{"compound": "Hf2CSi", "space_group": "#31", "method": "MS1", "E_form [eV per atom]": -0.4}
{"compound": "AuPd", "space_group": "#187", "method": "HSE06 hybrid DFT", "E_form [eV per atom]": -0.1}
{"compound": "MgZr2Al", "space_group": "I4/mmm", "method": "HSE06 hybrid DFT", "remark": "doubtful: it includes the strain energy of another functional's geometry", "E_form [eV per atom]": -0.2}
{"compound": "lithium aluminum disulfide (LiAlS2)", "space_group": "#166", "method": "HSE06 hybrid DFT", "E_form [eV per atom]": -1.3}
{"compound": "ilmenite-type nickel titanate", "method": "DFT (PBEsol)", "remark": "not the ground state", "E_form [eV per atom]": -2.1, "experiment": "formation enthalpy -1202 kJ/mol, or -2.492 eV/atom (298 K, Kubaschewski's thermochemical tables)"}
{"compound": "ordered Cs1.5Rb0.5NaP", "space_group": "#156", "method": "PET-OMAD-S (machine-learned potential)", "E_form [eV per atom]": -0.2}
{"compound": "ordered RbLiS0.5Se0.5", "space_group": "#99", "method": "WC", "E_form [eV per atom]": -1.3}
{"compound": "PtSeSO8", "space_group": "Cm", "method": "rVV10", "remark": "doubtful: it relaxed to a cell whose proportions differ from the given one's by over 8%", "E_form [eV per atom]": -0.7}
{"compound": "Au2InSnSb2", "space_group": "#160", "method": "rev-vdW-DF2", "remark": "doubtful: it includes the strain energy of another functional's geometry", "E_form [eV per atom]": 0.0}
{"compound": "Ag2CaSnS4", "space_group": "#121", "method": "DFT (PBEsol)", "E_form [eV per atom]": -0.7}
{"compound": "silver metagermanate (Ag2GeO3)", "space_group": "#19", "method": "PBEsol+D3(BJ)", "remark": "doubtful: it includes the strain energy of another functional's geometry", "E_form [eV per atom]": -0.8}
{"compound": "Sc4BiSb3Te4", "space_group": "#107", "method": "r2SCAN+SOC", "E_form [eV per atom]": -0.9}